Simulation summary

| crystal | symmetry | measured | functional | result |
|---|---|---|---|---|
| monoclinic WSrN₃ | C2/m | - | r2SCAN | energy above hull 71 meV/atom; cohesive energy 5.63 eV/atom; density 6.86 g/cm³; formation energy with spin-orbit coupling -0.793 eV/atom |
| delafossite CuRhO2 | R-3m | - | r2SCAN | shear modulus 48.7 GPa; Young's modulus 134 GPa; Poisson ratio 0.38; density 7.04 g/cm³; hydrostatic bulk modulus 173 GPa; universal anisotropy index 1.8 |
| Ba(NH3)2(BH4)2 | Pnc2 | volume 10.42 Å³/atom (248 K, diffraction) | r2SCAN+rVV10 | volume 10 Å³ per atom |
| trigonal IrNaCsCl₆ | P312 | - | r2SCAN+rVV10 | nearest neighbours (Ir–Cl) 2.33 Å; nearest neighbours (Na–Cl) 2.74 Å; nearest neighbours (Cs–Cl) 3.41 Å |
| orthorhombic Cu₃Ni | Pmmn | - | r2SCAN | plasma frequency 5.66 eV; rms Fermi velocity 5.79 ×10⁵ m/s; resistivity times mean free path 9.28 ×10⁻¹⁶ Ω m²; lowest plasma frequency 5.40 eV; highest plasma frequency 5.90 eV; resistivity times mean free path along best axis 8.66 ×10⁻¹⁶ Ω m² |
| orthorhombic SrBa₂Li₄P₄ | Immm | - | r2SCAN | electron density of states mass 1.6 m_e; effective density of conduction states at 300 K 5.3e+19 per cm³; distance to the next conduction band 0.48 eV; hole mass 0.49 m_e; hole density of states mass 0.76 m_e; effective density of valence states at 300 K 1.7e+19 per cm³ |
| tetragonal AlCu₄Y₂Ge₃ | P-4m2 | - | r2SCAN | electrons per atom (filled shells, Ge 4s) 1.4; band centre from the Fermi level (filled shells, Ge 4s) -9.22 eV; electrons per atom (filled shells, Ge 4p) 3.3; band centre from the Fermi level (filled shells, Ge 4p) -3.37 eV |
| cubic ZnIrScY | F-43m | - | r2SCAN | unscreened plasma energy of free electrons 5.01 eV; lowest plasmon 13.63 eV; sunlight absorbed by an opaque piece 45 %; daylight through a 10 nm film 46 %; mean interband ε2 from 800 to 2500 nm 29 |